Task: estimate the HSE result for Hf3N4 (Pnma).
Answer: theoretical smallest direct band-gap energy E<sub>g</sub>,dir 1.13 eV and theoretical E<sub>g</sub>^SOC 1.06 eV
As measured, Hf3N4 (I-43d) has a band gap of 1.8 eV (at an unstated temperature, by x-ray absorption and emission).